DFT (r2SCAN) predicts that Mo1 Si8 W3 (space group P2/m) has a mean atomic volume of 13.4 Å³/atom.
PET-MAD-S 1.6 (machine-learned potential) predicts that Al1 Ni1 Zr1 (space group P-62m) (-1% biaxial strain in the (11-20) plane) has a mean atomic volume of 15.7 Å³/atom.
DFT-PBEsol predicts that LaWAs3 (space group R-3c) has a mean atomic volume of 22.2 Å³/atom.
DFT-PBE gives body-centered cubic Ag (remark: doubtful: it includes the strain energy of another functional's geometry) a total energy with respect to the P63/mmc structure of 31.72 meV atom⁻¹.
MACE-MPA-0 (machine-learned potential) predicts that zinc-blende CrSb (space group F-43m) has a total energy with respect to the P63/mmc structure of 491.0 meV atom⁻¹.
PET-OMat-S+D3(BJ) (machine-learned potential) gives Al3 As2 Ga3 P1 Sb3 (space group P31c) a bulk modulus B of 61 GPa.
Experimentally, unstrained C1 Si1 (4H, P63mc) has a band gap of 3.26 eV (indirect). PW91 predicts that C1 Si1 (space group P6<sub>3</sub>/mmc) (+2% uniaxial strain along [11-20]) has a calculated energy band gap of 0.00 eV.
DFT-PBEsol gives Cd1 Mo1 Ta2 (space group Fm-3m) a mean atomic volume of 17.3 Å³/atom.
DFT-PBEsol gives Hf1 O8 Ti3 (space group C222) an electron effective mass of 0.66 m₀.
MACE-MPA-0 (machine-learned potential) predicts that Co7 Mo3 W3 (space group R3m) has a wavenumber of the lowest-lying optical phonon at the Brillouin zone centre (negative if imaginary) of 60.49 1/cm.
mBJ gives Ba1 Hf1 Mg1 O6 Zr1 (space group I-4) a calculated minimum direct band gap of 5.056 eV.
DFT-PBEsol predicts that O6 Pb1 Sr1 Ti1 Zr1 (space group P4mm) (-3% uniaxial strain along [001]) has a cell length a of 4.023 Å, a lattice parameter c of 8.042 Å, a calculated density of 6.760 g/cm^3, an average distance from each atom to its closest neighbor of 2.089 Å, a min. Ti–1NN distance of 1.787 Å and a longest Ti–X distance (X = first-shell neighbor) of 2.016 Å.
DFT-PBE gives Co1 Ho1 Ni1 Sb2 (space group P4/nmm) a cell length a of 4.350 Å and a lattice parameter c of 10.21 Å.
In experiments on O4 Si1 Zr1 (I41/amd) at ambient pressure, the volume is 10.86 Å³/atom (diffraction). rigid-ion Morse (force field) gives O4 Si1 Zr1 (space group Cmmm) (at 3 GPa) a mean atomic volume of 10.4 Å³/atom.
In the lab, Fe (Im-3m) shows a saturation moment per atom of 2.217 μB. RPBE predicts that bcc Fe (space group Im-3m) has a net magnetization of 2.25 μB/atom.
DFT (r2SCAN) gives Hf1 O4 W1 (space group Cmmm) (remark: doubtful: it includes the strain energy of another functional's geometry) an E<sub>form</sub> of -2.74 eV per atom.
DFT-PBE predicts that Ni7Si4 (space group P-6m2) has a D(E) averaged from about 0.4 eV below to about 0.4 eV above E<sub>F</sub> of 0.479 states/eV per atom.
DFT-PBEsol predicts that Ba2 F6 Sr1 (space group P-3m1) (+2.25% shear strain between [0001] and [11-20]) has an average distance from each atom to its closest neighbor of 2.554 Å, a min. F–1NN distance of 2.464 Å and a longest F–X distance (X = first-shell neighbor) of 3.099 Å.
DFT-PBEsol gives Nb4C3 (space group R-3m) (-1% uniaxial strain along [11-20]) (remark: doubtful: the cells may differ in a second way, such as a distortion that only some of them made, so their differences needn't come from the stated change) a D(E) averaged from about 0.2 eV below to about 0.2 eV above E<sub>F</sub> of 0.342 states/eV per atom, a ΔE vs. the undeformed cell of 0.159 meV atom⁻¹ and a stress along the uniaxial loading direction (positive for tension) of -3.405 GPa.
GLLB-SC gives C1 O4 Si1 (space group P6<sub>3</sub>) a calculated energy band gap of 10.27 eV.
DFT-PBEsol gives B2 Fe2 Mn1 Pd1 (space group Cmm2) a D(E) averaged from about 0.4 eV below to about 0.4 eV above E<sub>F</sub> of 0.784 states/eV per atom, a DOS spin polarization near E<sub>F</sub> of -3.05 % and a maximum spin magnetic moment on a single atom of 2.038 Bohr magnetons.
MACE-MPA-0 (machine-learned potential) gives Hg6 S4 Se1 Te1 (space group P3m1) an E<sub>form</sub> of -0.14 eV per atom.
DFT-PBEsol gives half-Heusler HfNiPb (remark: doubtful: the gap is so narrow that the bands may be inverted) an electron effective mass of 0.50 m₀.
PW91 gives F5 Li3 Na2 (space group I4/mmm) (-3% biaxial strain in the (001) plane) (remark: doubtful) a harmonic mean of the directional hole effective masses of 2.946 m₀.
DFT (LDA) gives Pd1 S6 Ta2 (space group C2/m) a D(E) averaged from about 0.2 eV below to about 0.2 eV above E<sub>F</sub> of 0.150 states/eV per atom.
DFT-PBEsol gives Co6 Nb1 Ta1 (space group P-6m2) (-1.5% uniaxial strain along [11-20]) a D(E) averaged from about 0.2 eV below to about 0.2 eV above E<sub>F</sub> of 0.972 states/eV per atom.
PET-MAD-S 1.6 (machine-learned potential) gives C1 Hf1 (space group P6<sub>3</sub>/mmc) a mean atomic volume of 13.2 Å³/atom.
DFT-PBEsol predicts that Hf2SnGeO8 (space group Immm) (-1.2% uniaxial strain along [100]) has a longest Hf–X distance (X = first-shell neighbor) of 2.089 Å and an average transverse strain of 0.397 %.
DFT-PBEsol predicts that Ge2 Na1 Zn2 (space group I4/mmm) (at 0.5 GPa) has a D(E) averaged from about 0.2 eV below to about 0.2 eV above E<sub>F</sub> of 0.190 states/eV per atom.
DFT-PBEsol predicts that Co3 Fe5 Ni1 Pt1 (space group Amm2) (+2% biaxial strain in the (001) plane) has a D(E) averaged from about 0.2 eV below to about 0.2 eV above E<sub>F</sub> of 1.067 states/eV per atom, a DOS spin polarization near E<sub>F</sub> of -41.96 %, a maximum spin magnetic moment on a single atom of 2.709 Bohr magnetons, a ΔE vs. the undeformed cell of 2.966 meV atom⁻¹ and a mean in-plane normal stress in the tension-positive convention of 1.542 GPa.
DFT-PBEsol predicts that Al1 Ga5 N5 Sb1 (space group P3m1) has a calculated energy band gap of 0.00 eV.
DFT-PBEsol predicts that Ir1 Ni1 Si1 (space group F-43m) has a D(E) averaged from about 0.2 eV below to about 0.2 eV above E<sub>F</sub> of 0.810 states/eV per atom and an avg. Fermi velocity v<sub>F</sub> of 3.628 10⁵ m/s.